Calculated properties

The neutral Va_S defect (site 2 of 2) in Y8As3PS4 (space group R-3m) (32-atom cell, from the pure elements) was studied in SevenNet-0 (machine-learned potential), where its formation energy equals 4.64 eV.
A (010)-oriented surface of B3NPAs (space group Cm) (7.4 Å film) was studied in GGA-PBEsol, where its ionization energy equals 5.50 eV.
The Sb_Si defect (site 1 of 3) in Co6TiSi6 (space group P-31m) (1 in 18) was studied in r2SCAN meta-GGA (remark: doubtful: it includes the strain energy of another functional's geometry), where its substitution energy equals 2.36 eV.
Au4NiCoMg6 (space group I4/mmm) was studied in GGA-PBEsol (remark: doubtful: it relaxed to a cell whose proportions differ from the given one's by over 8%), where its volume equals 16.0 Å³ per atom.
The Au_Zn defect in zinc-blende ZnS (12.5% Au) was studied in HSE06 hybrid DFT, where its calculated widest gap near the Fermi level equals 2.344 eV and its calculated gap between filled and empty levels equals 0.000 eV. Measurements on undoped ZnS (β, F-43m) find a band gap of 3.66 eV.
Within HSE06 hybrid DFT, Pb substituting for Hg (site 2 of 4) in Hg4BiS2Cl5 (space group P21) (1 in 8) is found to have a calculated widest gap near the Fermi level of 2.865 eV and a calculated gap between filled and empty levels of 2.865 eV. Experiment gives undoped Hg4BiS2Cl5 (P21) a band gap of 2.52 eV (powder, diffuse reflectance).
A (001)-oriented surface of NiPdCo3 (space group Cmcm) (8.1 Å film) was studied in GGA-PBEsol, where its work function equals 5.10 eV.
SnSi2Ge3C2 (space group Pmm2) was studied in GFN1-xTB (tight binding) (remark: doubtful: the cell and its end members may not have kept one structure), where its energy of mixing from SnSi5C2 and SnGe5C2 in the Pmm2 structure equals -96.21 meV/atom.
A neutral Zn-on-Au antisite (5-fold site) in Ca3Au4Zn7 (space group P-1) (28-atom cell, from the pure elements) was studied in PET-MAD-S 1.6 (machine-learned potential), where its formation energy equals 0.85 eV.
Within r2SCAN meta-GGA, the neutral Va_Ta defect (next to 3 Mo, 4 Si and 8 Ta) in MoTa3Si2 (space group Fmm2) (36-atom cell) is found to have a density of states within about 0.4 eV of the Fermi level of 0.611 states/eV per atom.
Within GGA-PBEsol, the (110) surface of CoFe (space group Pm-3m) (7.9 Å film) is found to have a density of states within about 0.2 eV of the Fermi level of 0.701 states/eV per atom, a spin polarisation near the Fermi level of -56.51 %, a largest spin moment on one atom of 2.822 μB, a magnetocrystalline anisotropy (positive for an easy axis) of 0.031 meV/atom, a magnetocrystalline anisotropy per area of the film (positive for an easy axis) of 0.356 mJ/m² and an orbital moment of the most magnetic element of 0.058 μB.
Within GGA-PBEsol, the Ir_Co defect in Ga3NiCo2 (space group P4/mmm) (1 in 8) is found to have a substitution energy of 0.01 eV.